First-principles data

Compound & Symmetry & Functional & Average volume per atom [Å3/atom] & expt. \\
\hline
rhombohedral magnesium hafnium titanium oxide Mg₂HfTiO₆ & R3, No. 146 & r²SCAN & 10.8 & - \\
HfCu2Si2 & Cmcm & r²SCAN & 14.3 & - \\
orthorhombic NaLi₃TiTeSe₃ & Pnma, No. 62 & r2SCAN+rVV10 & 24.9 & - \\
NaTi4W18Bi4 & P4/mmm & r²SCAN & 18.9 & - \\
rhombohedral LiIrPt₃Zn₃ intermetallic & R3̄m, No. 166 & r²SCAN & 13.6 & - \\
Ti2W3N5 & Amm2 & r²SCAN & 9.9 & - \\
Bi3CuW3TeO16 & P1 & r²SCAN & 13.8 & - \\
Er3Ni7B2 & P63/mmc & r²SCAN & 12.8 & volume = 13.11 Å³/atom (diffraction) \\